Calculated properties

SrMgSe4 (I222) | r²SCAN+D3(BJ)-ATM | volume: 25.5 Å³ per atom
Ga3AlPAs3 (R3m) | HSE06 | volume: 22.3 Å³ per atom
rhombohedral Bi2Te3 (R-3m), at 4.5 GPa | PET-OMAD-S+D3(BJ) (machine-learned potential) | volume: 29.1 Å³ per atom [observed: Bi2Te3 (R-3m) at ambient pressure: volume = 33.95 Å³/atom (diffraction)]
Zr3SSe5 (P3m1), pressure: 4 GPa | GFN1-xTB (tight binding) (remark: doubtful: it relaxed to a cell whose proportions differ from the given one's by over 8%) | volume: 22.2 Å³ per atom
Ta2MoO8 (Cmm2) | PET-OMat-S (machine-learned potential) | volume: 14.1 Å³ per atom
Rb2AgRhH6 (P-3m1) | GGA-PBEsol | volume: 16.0 Å³ per atom
InBiS4 (P2/c) | GGA-PBEsol | volume: 24.2 Å³ per atom
Hf2ZrNbN4 (Pmmm) | r²SCAN | volume: 11.5 Å³ per atom
InB3P2Sb2 (P-4m2) | r²SCAN+SOC | volume: 18.0 Å³ per atom
Rb2Mg2AsSb (P4mm) | PET-MAD-S 1.6 (machine-learned potential) | volume: 31.1 Å³ per atom
GaSe (C2/m) | r²SCAN+D3(BJ) | volume: 24.6 Å³ per atom [observed: GaSe (P63/mmc): volume = 24.24 Å³/atom (diffraction)]
anti-CdI2-type Ti2O, uniaxially strained by -1% along [1-100] | HSE06 | volume: 11.9 Å³ per atom
Na2Ca2PAs (P4mm) | vdW-DF3-opt1 | volume: 28.3 Å³ per atom
CsRbTlInO4 (P2/m) | GGA-PBEsol | volume: 16.6 Å³ per atom
TbSH (P4/nmm) | PBEsol+U | volume: 15.0 Å³ per atom
TaIr2B4 (Immm) | GGA-PBEsol | volume: 9.6 Å³ per atom
Mg3O2Se (Immm) | SevenNet-0 (machine-learned potential) | volume: 13.7 Å³ per atom
Ga4Cd (C2/m) | OFR2 (remark: doubtful: it relaxed to a cell whose proportions differ from the given one's by over 8%) | volume: 19.5 Å³ per atom
Cs2Pb2Cl5Br (Amm2) | AM05 | volume: 36.7 Å³ per atom
Cd2InPN4 (Pmn21) | r²SCAN | volume: 13.4 Å³ per atom
AuSi (Pnma) | r²SCAN | volume: 18.8 Å³ per atom
CsRbH2Te2 (Pm) | GGA-PBEsol | volume: 35.5 Å³ per atom
Sn2Si3Ge3 (Cm) | vdW-DF3-opt2 | volume: 24.5 Å³ per atom
Rb2HgGeSe4 (I-42m) | AM05 | volume: 30.5 Å³ per atom